Calculated properties

At the DFT (LDA) level, PdCo<sub>2</sub>Sn<sub>4</sub> (R-3m) shows a volume of 18.2 Å³/atom.
According to DFT (LDA), NbTi2 (Fd-3m) (on the lattice of NbV2) has a density of states within about 0.2 eV of the Fermi level of 1.465 states/eV per atom.
According to AK13, PbZnS<sub>2</sub> (Pmn2<sub>1</sub>) has a hole mass (harmonic mean over directions) of 0.432 m_e.
At the DFT-PBEsol level, Ta3NbNi2 (Amm2) shows a formation energy of -0.12 eV/atom.
At the DFT-r2SCAN level, Hg<sub>3</sub>MgSSe<sub>3</sub> (Pm) shows a formation energy of -0.56 eV/atom.
When unstrained MoP (P-6m2) is measured, the volume is 14.35 Å³/atom (diffraction). According to optB88-vdW, WC-type MoP (ε<sub>biax</sub> = +0.5% in the (0001) plane) has a volume of 14.8 Å³/atom.
According to DFT-PBEsol, rhombohedral Al<sub>4</sub>C<sub>3</sub> (R-3m) (ε_[11-20] = -2.4%, uniaxial) has an energy relative to the unstrained cell of 6.115 meV/atom and a uniaxial stress, positive in tension of -7.180 GPa.
At the SevenNet-0 (machine-learned potential) level, MgY2ScN (P4/mmm) shows an elastic constant C44 of 24.09 GPa, a Poisson's ratio (Hill average) of 0.352, a longitudinal speed of sound in a polycrystal of 5.863 km/s, a transverse speed of sound in a polycrystal of 2.805 km/s and an elastic Debye temperature of 337.3 K.
According to r2SCAN+D3(BJ)-ATM, SrAc<sub>2</sub>S<sub>2</sub>H<sub>4</sub> (I4/mmm) has an electron effective mass of 0.83 m_e.
According to DFT-r2SCAN, CdPbF<sub>6</sub> (R-3) (remark: without LO-TO splitting) has a highest zone-center phonon of 541 cm-1.
According to r2SCAN+SOC, Ag2CrO2 (P-3m1) has a magnetic moment of 0.55 μB/atom.
According to DFT-PBEsol, CsHO (Cmc21) has a volume of 17.5 Å³/atom.
According to DFT-r2SCAN, ZnAu (R-3m) (1 + 1 superlattice) has a resistivity times mean free path, ρλ (along c) of 8.222 10⁻¹⁶ Ω m².
At the DFT-PBEsol level, Ti3Al5 (Cmmm) shows a resistivity at 300 K of 23.9 μΩ cm.
Experimentally, Na2Se (Fm-3m) has a volume of 26.31 Å³/atom (diffraction). At the DFT-r2SCAN level, antifluorite Na2Se (Fm-3m) shows a volume of 25.9 Å³/atom.
According to SevenNet-l3i5 (machine-learned potential), TiTaRe2 (Pmmm) (remark: without LO-TO splitting) has a highest zone-center phonon of 241 cm-1.
According to DFT-PBEsol, HfZrVN2 (R3m) (remark: without LO-TO splitting) has a highest zone-center phonon of 547 cm-1.
According to DFT-r2SCAN, InGa5Te4 (Cm) has a mean distance from In to its 6 nearest neighbours of 3.004 Å and a mean distance from Ga to its 6 nearest neighbours of 2.954 Å.
According to r2SCAN+D3(BJ)-ATM, BaAgCu (P-6m2) has a volume of 26.7 Å³/atom.
According to PET-MAD-S 1.6 (machine-learned potential), Mo<sub>4</sub>AlSiN<sub>2</sub> (P-6m2) has a formation energy of -0.34 eV/atom.
At the DFT-HSE06 level, Mg2SeTe (R3m) shows a calculated band gap of 2.60 eV.
According to r2SCAN+D3(BJ), SrAlInSnO<sub>6</sub> (R3) (biaxially strained by +2% in the (11-20) plane, cell otherwise fixed) has a mean electronic relative permittivity of 3.198 and a long-wavelength refractive index (mean over directions) of 1.788.
According to DFT-r2SCAN, Sr<sub>2</sub>PdGa<sub>3</sub> (P-6m2) has a resistivity from phonons at 300 K (in the basal plane) of 23.57 μΩ cm, a resistivity from phonons at 300 K (along c) of 85.67 μΩ cm, an electron-phonon coupling constant λ of 0.546 and an electrons' mean free path at 300 K of 4.642 nm.
At the PET-OMAD-S (machine-learned potential) level, Li<sub>2</sub>BeSnSe<sub>4</sub> (I-4) shows an elastic constant C44 of 24.59 GPa, a Poisson's ratio (Hill average) of 0.310, a longitudinal speed of sound in a polycrystal of 3.751 km/s, a transverse speed of sound in a polycrystal of 1.967 km/s and an elastic Debye temperature of 231.6 K.
At the r2SCAN+SOC level, Ba<sub>2</sub>Ga<sub>3</sub>Si (Amm2) shows a calculated band gap of 0.00 eV.
At the DFT-r2SCAN level, K<sub>2</sub>Na<sub>2</sub>SiCN<sub>4</sub> (Cm) (remark: doubtful) shows a hole mass (harmonic mean over directions) of 3.960 m_e.
At the DFT-HSE06 level, W<sub>2</sub>Ta (Cmcm) shows a density of states within about 0.2 eV of the Fermi level of 0.368 states/eV per atom.
As measured, ZnS (phase not stated) has a refractive index of 2.36 (optical region). As measured, ZnS (wurtzite, P63mc) has a size of the birefringence of 0.004 (single crystal, at 1400 nm). As measured, ZnS (zincblende, F-43m) has an electronic permittivity of 5.35. According to EV93, wurtzite ZnS (P6<sub>3</sub>mc) has a mean electronic relative permittivity of 5.263, a long-wavelength refractive index (mean over directions) of 2.294 and a birefringence (extraordinary less ordinary index) of 0.024.
In experiments on unstrained Cu2ZnGeSe4 (I-42m), the volume is 21.73 Å³/atom (diffraction). According to DFT-HSE06, stannite Cu<sub>2</sub>ZnGeSe<sub>4</sub> (ε<sub>biax</sub> = +1% in the (001) plane) has a volume of 22.3 Å³/atom.
At the WC level, Ba<sub>2</sub>SeH<sub>2</sub> (I4/mmm) shows an elastic Debye temperature of 223.7 K.
At the DFT-HSE06 level, Pt<sub>2</sub>AgAu<sub>5</sub> (I4/mmm) (ε_[110] = -3%, uniaxial) shows a lowest optical phonon at the zone centre (negative if imaginary) of 50.64 cm⁻¹.
At the DFT-HSE06 level, YLi<sub>4</sub>Ag (F-43m) shows a lowest optical phonon at the zone centre (negative if imaginary) of 72.12 cm⁻¹.